DFT results

formula	symmetry	observed	functional	lattice constant a [Å]	lattice constant c [Å]
zirconium copper silicide Zr3Cu4Si6	I4/mmm	a = 3.738, c = 28.223 Å (diffraction)	r²SCAN	3.712	28.210